DFT results

C38H22 in P21/c, at 1 GPa by PET-MAD-S 1.6+D3(BJ) (machine-learned potential) -> volume 10 Å³/atom [lab value: C38H22 (P21/c) at ambient pressure: volume 10.64 Å³/atom (173 K, diffraction)]
CsRbHg2SbP in P-3m1 by GGA-PBEsol -> volume 34 Å³/atom
MoCoSi in F-43m by r2SCAN meta-GGA -> volume 14 Å³/atom
tetragonal dimercury diiodide (HgI) in I4/mmm, at 2 GPa by MACE-MPA-0+D3(BJ) (machine-learned potential) -> volume 33 Å³/atom [lab value: HgI (I4/mmm) at ambient pressure: volume 34.92 Å³/atom (150 K, diffraction)]